DFT results

compound & symmetry & case & functional & remark & result & measured \\
\hline
PF3 & P63 & at 3 GPa & rev-vdW-DF2 & - & theoretical minimum direct energy gap 5.822 eV & - \\
Nb3Ru4In & R-3m & +1.5% (0001) biaxial strain & r2SCAN & - & perpendicular strain ε_⊥ along the (0001) normal -1.323 % & - \\
KS & P63/mmc & starting from the NiAs-type structure & PET-OMat-S (machine-learned potential) & doubtful: it relaxed to a cell whose proportions differ from the given one's by over 8% & cell volume per atom 32.4 Å³/atom & - \\
Fe2Co2Pd3 & R3m & - & PBEsol & - & E_form 0.08 eV/atom & - \\
CeCoSb2 & P4/nmm & spin spiral, turn angle 90° & PBEsol & - & D(E) averaged from about 0.4 eV below to about 0.4 eV above E_F 1.797 states/eV per atom; maximum local spin moment 0.815 μ_B; energy relative to the state initialized with parallel spins 60.51 meV per Co atom & - \\
SrBa4Se4S & Immm & - & PET-OMat-S (machine-learned potential) & - & G_H 22.39 GPa; Hill-averaged Young's modulus 56.01 GPa; VRH Poisson's ratio 0.251; speed of sound (longitudinal, polycrystalline) 3.822 km s⁻¹; polycrystalline shear wave velocity 2.204 km s⁻¹; Debye temperature from elastic constants 221.7 K & - \\
V5S4 & I4/m & -1.2% biaxial strain in the (100) plane & MACE-MPA-0 (machine-learned potential) & - & cell volume per atom 13.9 Å³/atom & unstrained V5S4 (I4/m): volume 14.47 Å³/atom (diffraction) \\
Ba6Re2N6O & R-3 & +1.6% (0001) biaxial strain & BLYP & - & D(E) averaged from about 0.4 eV below to about 0.4 eV above E_F 0.563 states/eV per atom; maximum local spin moment 0.000 μ_B & - \\
C4Te6 & P21/c & - & rVV10 & - & directionally averaged hole effective mass (harmonic mean) 0.705 m0 & - \\
GaBPAs & R3m & - & r2SCAN & - & electron effective mass m* 0.31 m0 & - \\
ZnTe & - & - & r2SCAN & - & density ρ 5.609 g/cm3; average nearest-neighbor distance 2.647 Å; unit-cell parameter a 6.114 Å; ⟨d⟩ from the Zn site to its 4 NNs 2.647 Å & density 5.636 g/cm³ (zincblende), a = 6.1 Å (bulk) \\
hcp Co & P63/mmc & -2.4% uniaxial strain along [1-100], other dimensions held & PBEsol & - & net magnetic moment μ 1.54 Bohr magnetons per atom & unstrained Co (hcp, P63/mmc): saturation moment per atom 1.7 μB \\
SiO2 & I4/m & - & r2SCAN & - & electron effective mass m* 0.45 m0 & SiO2 (amorphous): electron mass 0.5 m_e (film, tunnelling effective mass, thermally grown thin oxide, Fowler-Nordheim tunnelling) \\
Ca2Al2O5 & Immm & - & PBEsol & - & E_form -2.77 eV/atom & Ca2Al2O5 (phase not stated): formation enthalpy -704 kcal/mol (298 K) \\
Ra2Sr2SiGe & P-4m2 & - & PBEsol & without LO-TO splitting & highest phonon wavenumber at q = 0 (without LO–TO splitting) 186 cm⁻¹ & - \\
NaAl2S3I & Cm & - & HSE06 & - & electron effective mass m* 0.36 m0 & - \\
Ge2Sn3S6Se4 & P3m1 & - & PET-OMat-S+D3(BJ) (machine-learned potential) & - & cell volume per atom 22.6 Å³/atom & - \\
MnFe3Co2Ni2 & Amm2 & P = 15 GPa & SOGGA11 & - & D(E) averaged from about 0.2 eV below to about 0.2 eV above E_F 1.366 states/eV per atom; electron spin polarization in an energy window around E_F 20.09 %; maximum local spin moment 1.848 μ_B & - \\
W2Pd3Pt3 & C222 & - & PET-OMat-S (machine-learned potential) & - & B_0 250 GPa & - \\
Ga5NAs3Sb & R3m & - & PBEsol & - & D(E) averaged from about 0.2 eV below to about 0.2 eV above E_F 0.088 states/eV per atom & - \\
ilmenite-type MnGeO3 & R-3 & -1% (0001) biaxial strain & PBEsol & - & net magnetic moment μ 0.00 Bohr magnetons per atom & - \\
LaFeN2 & P3121 & - & MACE-MPA-0 (machine-learned potential) & - & B_0 126 GPa & - \\
MgSn2I6 & C2/m & on the lattice of MgGe2I6 & SCAN0 & - & theoretical energy band gap 3.14 eV & - \\
TlH3Cu2S2O10 & C2/m & - & r2SCAN & - & theoretical energy band gap 0.00 eV & - \\